Simulation summary

crystal	symmetry	system	measured	functional	average volume per atom [Å^3/atom]
PbSi<sub>3</sub>C<sub>4</sub>	P3m1	-	-	revTPSS	12
antifluorite magnesium stannide	-	-	volume = 25.80 Å³/atom (diffraction)	SevenNet-l3i5 (machine-learned potential)	26
W<sub>3</sub>SnS<sub>8</sub>	Imm2	-	-	r2SCAN+D3(BJ)-ATM	19
Cs<sub>2</sub>HfBr<sub>3</sub>I<sub>3</sub>	R3m	-	-	PBEsol	39
ordered Hf<sub>0.25</sub>Zr<sub>0.25</sub>Ti<sub>0.5</sub>O<sub>2</sub>	C222	+3% uniaxial deformation along [010]	-	PBE	13
shandite-type Ni3Sn2S2	R-3m	-0.5% biaxial strain in the (10-10) plane	unstrained Ni3Sn2S2 (R-3m): volume = 16.25 Å³/atom (diffraction)	PET-OMat-S (machine-learned potential)	17
MgZn<sub>2</sub>O<sub>3</sub>	Cmc2<sub>1</sub>	ε<sub>biax</sub> = -3% in the (001) plane	-	rigid-ion Morse (force field)	11
ordered Cd<sub>0.4</sub>Zn<sub>0.6</sub>S<sub>0.8</sub>Se<sub>0.2</sub>	R3m	-	-	PBE	23
Li3P	P6/mmm	-	Li3P (P63/mmc): volume = 14.63 Å³/atom (167 K, diffraction)	SevenNet-0 (machine-learned potential)	21
VPt<sub>2</sub>Se<sub>4</sub>Te<sub>2</sub>	P-3m1	pressurized to 2 GPa	-	PBE+D3(BJ)	21
K5AgS3	P-62m	-	-	LDA	30
AlMoCo<sub>6</sub>	P-6m2	ε<sub>biax</sub> = +1.6% in the (11-20) plane	-	SevenNet-l3i5 (machine-learned potential)	12
Cd4Hg2SeSTe4	C2	-	-	PBEsol	32
Na<sub>3</sub>TaNb<sub>2</sub>O<sub>9</sub>	P-3m1	ε<sub>biax</sub> = +1% in the (0001) plane	-	SevenNet-l3i5 (machine-learned potential)	13
ordered SrHf<sub>0.5</sub>Ti<sub>0.5</sub>O<sub>3</sub>	Amm2	ε<sub>biax</sub> = -3% in the (100) plane	-	PBE	13
Ga<sub>2</sub>AlB<sub>3</sub>N<sub>6</sub>	R3	pressurized to 3 GPa	-	rev-vdW-DF2	11
YAlO3	Pnma	-	YAlO3 (P63/mmc): volume = 12.34 Å³/atom (diffraction)	PBE	10
FeCoPt<sub>2</sub>	F-43m	-	-	r²SCAN	14
Ti<sub>4</sub>CrMoN<sub>6</sub>	C2/m	-	-	CHGNet 0.3.0 (machine-learned potential)	10
Y3Mn6Al2	I-42m	-	-	PBE	18
HgCuAs	P4/nmm	pressurized to 6 GPa	-	PBE	18
HfTiO4	C2	-2% biaxial strain in the (001) plane	-	optB88-vdW	13
BiSbTe<sub>3</sub>	P2/m	+3% uniaxial deformation along [010]	-	PBE+D3(BJ)	33
NbCr<sub>2</sub>Si<sub>6</sub>	C222	ε<sub>biax</sub> = +1% in the (001) plane	-	PET-MAD-S 1.6 (machine-learned potential)	13
VPtNi	Imm2	-	-	PBEsol	13
ordered AlP<sub>0.375</sub>As<sub>0.625</sub>	Pm	-	-	PBEsol	22
ordered Ge<sub>0.5</sub>Si<sub>0.5</sub>O<sub>2</sub>	Cmmm	-	-	PET-OMat-S (machine-learned potential)	9
AlB<sub>5</sub>N<sub>5</sub>P	P3m1	-	-	GFN1-xTB (tight binding)	10
PdSi (palladium monosilicide)	P2<sub>1</sub>3	-	PdSi (Pnma): volume = 14.51 Å³/atom (diffraction)	PET-OMat-S (machine-learned potential)	15
B2 CuPd	Pm-3m	ε<sub>biax</sub> = +2% in the (001) plane	unstrained CuPd (Pm-3m): volume = 13.34 Å³/atom (diffraction)	AM05	13
TaNb<sub>2</sub>N<sub>3</sub>	Cm	ε<sub>biax</sub> = -2.4% in the (001) plane	-	PBEsol	10
calcite-type GaBO3	R-3c	-	volume = 8.53 Å³/atom (100 K, diffraction)	PBEsol	9